As measured, bulk MgSiN2 (wurtzite-type superstructure, orthorhombic, Pna21) has a band gap of 5.6 eV (powder, X-ray absorption and emission spectroscopy). PBE0@PBE predicts that the (100) surface of orthorhombic MgSiN2 (Pna21) (7.9 Å film) has a theoretical electronic band gap of 4.20 eV.
PBEsol gives the (110) surface of RuNiCu₃ (I4mm) (t_film = 3.6 Å) a spin polarization near EF of -8.78 %.
In the lab, HfSiO4 (amorphous) shows a band gap of 6.0 eV. GW (G₀W₀@PBE) gives HfSiO4 (I41/amd) a theoretical electronic band gap of 7.68 eV.
PBE gives WPN (P3m1) a Debye temperature from elastic constants of 541.7 K.
PBE predicts that In(Ti) in rock salt TiN (1 out of 16) has a DOS within ~0.4 eV of EF of 0.386 states/eV per atom.
LDA (VWN) gives the (10-10) surface of NiAl (R-3m) (t_film = 6.2 Å) (remark: doubtful: it includes the strain energy of another functional's geometry) a surface energy γ of 1.68 J m-2.
Experiment gives bulk BaO (NaCl type, Fm-3m) a smallest direct gap of 3.98 eV (single crystal, 2 K, direct gap at X point). HSE06@PBE predicts that the (110) surface of rock salt BaO (Fm-3m) (t_film = 7.8 Å) has a theoretical Eg^dir of 3.060 eV.
PBEsol predicts that a free-standing 2D crystal of ordered In₀.₂₅Ga₀.₇₅S (remark: doubtful) has an ionization potential (IP) of 6.17 eV.
In the lab, SnSe2 (P-3m1) shows a volume of 25.74 Å³/atom (diffraction). PET-OMat-S+D3(BJ) (machine-learned potential) predicts that CdI2-type SnSe₂ has a volume of 25.7 Å³/atom.
PBEsol predicts that a thin film exposing the (110) face of ordered Sc₀.₅In₀.₅N (t_film ≈ 9 Å, surface ∥ parent {100}_cubic, outermost Sc → Ga) has a mean nearest-neighbour (NN) spacing of 2.187 Å, a z_max − z_min of the atomic positions of 6.967 Å and a first-neighbor distance from a substitutional site to the film's host atoms of 2.024 Å.
PBE predicts that a sheet of Co2ICl3 (remark: doubtful) has a work function of 5.81 eV.
PBE gives the (110) surface of chalcopyrite AgInSe₂ (I-42d) (t_film = 10.9 Å) a mean nearest-neighbour (NN) spacing of 2.599 Å, a distance between the top and bottom atomic planes of the slab of 9.752 Å and a min. internuclear distance of 2.522 Å.
PBEsol gives the (100) surface of Si₂CGe (Pmn2₁) (t_film = 8.2 Å) a surface energy γ of 0.80 J m-2.
PBE predicts that a sheet of SnBiSbTe4 (C2/m) (1 layer) has an electron affinity χ of 4.28 eV.
HSE06 gives a (100) film of SnO2 (about 12 Å thick) a theoretical Eg^dir of 3.094 eV.
rev-vdW-DF2 gives Bi(Te) in NbReS₃Te (P3m1) (1 out of 4) (remark: doubtful: the average over energy may be far from the value at the Fermi level itself, and can even change the other way) a DOS within ~0.4 eV of EF of 0.555 states/eV per atom.
PBE gives a neutral S vacancy (site 3 of 4) in VW2NbS8 (Pmm2) (24-atom cell) (remark: doubtful) a net magnetic moment of the simulation cell (spin only) of 2.5 μB.
PBEsol predicts that a neutral Hf vacancy (site 2 of 2) in Hf3ZrO8 (P-42m) (24-atom cell) has a net magnetic moment of the simulation cell (spin only) of 4 μB and a largest on-site spin moment of 0.605 μB.
PBE gives the (010) surface of GeSi₄C (Imm2) (t_film = 5.4 Å) a work function of 4.79 eV.
LDA predicts that the (010) surface of InScAl₂O₆ (P2₁/c) (t_film = 10.3 Å) has an ionization potential (IP) of 6.44 eV.
LDA predicts that a neutral S vacancy (site 1 of 4) in CdZn4S4Se (Cm) (30-atom cell, from the pure elements) (remark: doubtful: it includes the strain energy of another functional's geometry) has an energy of formation of 4.46 eV.
r²SCAN predicts that a neutral La vacancy in LaIrIn5 (P4/mmm) (28-atom cell, from the pure elements) (remark: doubtful: it includes the strain energy of another functional's geometry) has an energy of formation of 3.27 eV.
r²SCAN predicts that BaZrTe₆ (Amm2) has a theoretical electronic band gap of 0.00 eV.
LDA predicts that Va(O)⁰ (next to 1 Mg and 3 Zn) in ordered Mg₀.₅Zn₀.₅O (P3m1) (36-atom supercell, referenced to the pure elements) (remark: doubtful: it includes the strain energy of another functional's geometry) has an energy of formation of 5.03 eV.